formula & space group & system & functional & remark & result & observed \\
\hline
β-manganese dioxide & - & -1.5% equibiaxial strain in (001) & PET-OMat-S (machine-learned potential) & - & mean atomic volume 10 Å3/atom & unstrained MnO2 (P42/mnm): volume 9.25 Å³/atom (diffraction) \\
Cl2 Gd1 P2 Ta1 & R-3m & - & PET-OMat-S (machine-learned potential) & - & stiffness matrix element C44 24.80 GPa & - \\
C3 Hf1 V2 & C2/m & - & DFT-LDA & - & electronic density of states near the Fermi level (within about 0.4 eV) 0.473 states/eV per atom & - \\
Cu2 Ge1 Mg2 O8 Si1 & Imm2 & +1.2% equibiaxial strain in (100) & GGA-PBEsol & - & mean atomic volume 10 Å3/atom & - \\
Ba3 Nb2 O9 Sr1 & P-3m1 & ε_[0001] = -2%, uniaxial & PET-MAD-S 1.6 (machine-learned potential) & - & mean atomic volume 15 Å3/atom & unstrained Ba3 Nb2 O9 Sr1 (P63/mmc): volume 16.33 Å³/atom (diffraction) \\
O7 Ru1 Sr3 Zr1 & I4mm & under 4 GPa pressure & r2SCAN meta-GGA & - & mean atomic volume 14 Å3/atom & - \\
O9 Rb1 Ta1 V3 & Pmn21 & - & PBE+U & - & largest single-site spin moment (m_max) 1.080 μB & - \\
Au3 Ni3 Sn2 & Pm & (001) in-plane biaxial strain of +1%, no out-of-plane cell relaxation & GGA-PBEsol & doubtful: the average over energy may be far from the value at the Fermi level itself, and can even change the other way & electronic density of states near the Fermi level (within about 0.2 eV) 0.533 states/eV per atom & - \\